{"formula": "Cr2 Hf1 N5 Ti2", "sg": "#166", "xc": "AM05+SOC", "remark": "not the ground state", "net magnetic moment [μB/atom]": 0.47}
{"formula": "Hg1 Se7 Zn6", "sg": "#160", "xc": "vdW-DF", "mean electron effective mass [m_e]": 0.09}
{"formula": "Hf1 Si4 Ta2 Ti1", "sg": "#47", "xc": "GGA-PBEsol", "volume [Å³/atom]": 15.5}
{"formula": "F2 O1 Sb2 Sr2 Ti2", "sg": "#139", "case": "ε_biax = +2% in the (001) plane, all other strains zero", "xc": "SevenNet-0 (machine-learned potential)", "energy relative to the unstrained cell [meV/atom]": 11.09, "mean in-plane stress, positive in tension [GPa]": 4.286}
{"formula": "TiRh", "sg": "P4/mmm", "xc": "HSE", "mean Fermi velocity [10⁵ m/s]": 5.623}
{"formula": "Na3Ca3Sb2Bi", "sg": "P-62m", "case": "on the lattice of Na3Sr3Sb2Bi", "xc": "GGA-PBEsol", "mean distance to the nearest neighbour [Å]": 3.249, "mean distance from the Ca site to its 15 nearest neighbours [Å]": 3.808}
{"formula": "F2 I2 Mg1 Rb2", "sg": "#139", "xc": "r²SCAN", "bulk modulus [GPa]": 20}
{"formula": "Sn8TeSe7", "sg": "Cm", "case": "on the lattice of Sn8TeS7", "xc": "HSE", "theoretical smallest direct gap [eV]": 0.882}
{"formula": "Bi3 Ga1 S3 Te3", "sg": "#6", "case": "ε_biax = +2.4% in the (001) plane, all other strains zero", "xc": "GW (G0W0 from r2SCAN)", "theoretical smallest direct gap [eV]": 1.357, "median energy of the optical transitions [eV]": 3.626}
{"formula": "CaB2O4", "sg": "I4/m", "xc": "HSE", "formation energy [eV/atom]": -2.70, "experimental value": "CaB2O4 (Pbcn): formation enthalpy = -2.994 eV/atom (298 K)"}
{"formula": "Bi2SbS2", "sg": "C2/m", "case": "+1.5% biaxial strain in the (001) plane", "xc": "HSE", "theoretical band gap [eV]": 0.73}
{"formula": "Ag2 Bi2 O4 Se2 Zr1", "sg": "#139", "case": "(001) biaxial strain, ε = +0.75%", "xc": "GGA-PBEsol", "volume [Å³/atom]": 16.3}
{"formula": "Ge1 Sc6 Sn1 Te4", "sg": "#12", "xc": "GGA-PBEsol", "formation energy [eV/atom]": -1.06}
{"formula": "C10H6I6N2O2", "sg": "P-1", "xc": "DD-PBE0", "theoretical smallest direct gap [eV]": 2.950}
{"formula": "Au4 In1 Y1", "sg": "#65", "case": "cell parameters taken from YZn4In", "xc": "GGA-PBEsol", "density of states within about 0.2 eV of the Fermi level [states/eV per atom]": 0.486}
{"formula": "Fe6 N1", "sg": "#162", "xc": "rev-vdW-DF2+SOC", "net magnetic moment [μB/atom]": 1.64}
{"formula": "SrMgAg5", "sg": "I-4m2", "xc": "HSE", "remark": "without LO-TO splitting", "highest zone-center phonon frequency [cm-1]": 247}
{"formula": "Ge1 O6 Sn2 Zn3", "sg": "#99", "case": "2 GPa", "xc": "r2SCAN+rVV10", "hole mass (harmonic mean over directions) [m_e]": 0.876}
{"formula": "Cr2 Ta5 V1", "sg": "#139", "case": "ε_biax = +4.5% in the (110) plane, all other strains zero", "xc": "r²SCAN", "theoretical band gap [eV]": 0.00}
{"formula": "Ba1 Cu2 O2", "sg": "#141", "case": "(001) biaxial strain, ε = +1%", "xc": "CHGNet 0.3.0 (machine-learned potential)", "volume [Å³/atom]": 17.1, "experimental value": "unstrained Ba1 Cu2 O2 (I41/amd): volume = 16.48 Å³/atom (diffraction)"}
{"formula": "Co1 Hf1 Mn1 Sn1", "sg": "#216", "xc": "BEEF-vdW", "density of states within about 0.2 eV of the Fermi level [states/eV per atom]": 0.239, "mean Fermi velocity [10⁵ m/s]": 1.582, "shear modulus (Hill average) [GPa]": 97.45, "Young's modulus (Hill average) [GPa]": 244.9, "elastic constant C11 [GPa]": 296.6, "elastic constant C12 [GPa]": 103.1}
{"formula": "scheelite-type BaWO4", "sg": "I41/a", "case": "+2.25% shear strain between [001] and [110]", "xc": "r²SCAN", "remark": "doubtful", "mean electron effective mass [m_e]": 1.72}
{"formula": "Cr3Rh13", "sg": "Amm2", "xc": "r²SCAN", "remark": "doubtful", "volume [Å³/atom]": 13.7}
{"formula": "C2 Cd1 Si1 Ti4", "sg": "#187", "xc": "GGA-PBEsol", "density of states within about 0.2 eV of the Fermi level [states/eV per atom]": 0.451, "shear modulus (Hill average) [GPa]": 93.46, "Young's modulus (Hill average) [GPa]": 231.7, "elastic constant C11 [GPa]": 296.1, "elastic constant C12 [GPa]": 82.73, "elastic constant C13 [GPa]": 76.00}